Computed values

With DFT-PBEsol, we obtain for Ta3MoC2 [P3m1] an atomic volume of 13.3 Å³ per atom.

With PET-OMat-S (machine-learned potential), we obtain for wurtzite InN [P63mc] (-0.5% uniaxial strain along [0001]) an atomic volume of 16.0 Å³ per atom. When unstrained InN (P63mc) is measured, the volume is 15.39 Å³/atom (diffraction).

With MEAM (force field), we obtain for titanium [#191] an atomic volume of 17.7 Å³ per atom. Experiment gives Ti (P63/mmc) a volume of 17.66 Å³/atom (diffraction).

With LDA (VWN), we obtain for KYTe2 (potassium yttrium telluride) [#166] an average electron effective mass of 0.46 m₀.